{"formula": "zircon-type hafnium(IV) silicate", "case": "external pressure of 3 GPa", "xc": "GGA-PBEsol", "remark": "without LO-TO splitting", "highest phonon wavenumber at q = 0 (without LO–TO splitting) [cm-1]": 1030, "measured": "HfSiO4 (I41/amd) at ambient pressure: highest zone-centre phonon 1018 cm⁻¹ (Raman spectroscopy)"}
{"formula": "cubic TiIn3N4", "sg": "Pm-3m, #221", "xc": "GGA-PBEsol", "D_calc [g/cm³]": 7.774, "average distance from each atom to its closest neighbor [angstrom]": 2.288, "lattice constant a [angstrom]": 4.575, "average nearest-neighbor distance around Ti (CN = 6) [angstrom]": 2.288, "average nearest-neighbor distance around In (CN = 6) [angstrom]": 2.288}
{"formula": "MoH2", "sg": "Fm-3m", "xc": "GGA-PBE", "average volume per atom [Å³/atom]": 7.2}
{"formula": "AlB2-type vanadium diboride", "sg": "P6/mmm, #191", "xc": "GGA-PBEsol", "average volume per atom [Å³/atom]": 7.7, "measured": "volume 7.93 Å³/atom (295 K, diffraction)"}
{"formula": "zinc-blende cadmium(II) selenide", "xc": "r²SCAN", "enthalpy of formation [eV per atom]": -0.75, "measured": "CdSe (P63mc): formation enthalpy -32.6 kcal/mol (300 K)"}
{"formula": "trigonal ordered Cd0.5Zn0.5S0.5Se0.5", "sg": "P3m1, #156", "xc": "GGA-PBE", "average volume per atom [Å³/atom]": 24.9}
{"formula": "LiMgAs", "sg": "F-43m", "xc": "GW (G0W0@PBE)", "theoretical direct band gap [eV]": 2.670}
{"formula": "rhombohedral KYS2", "sg": "R-3m, #166", "case": "+1.5% (0001) biaxial strain, out-of-plane dimension fixed", "xc": "GGA-PBEsol", "average distance from each atom to its closest neighbor [angstrom]": 2.863, "shortest center-to-vertex distance in the S coordination polyhedron [angstrom]": 2.755, "longest S–neighbour distance in the first coordination sphere [angstrom]": 2.755}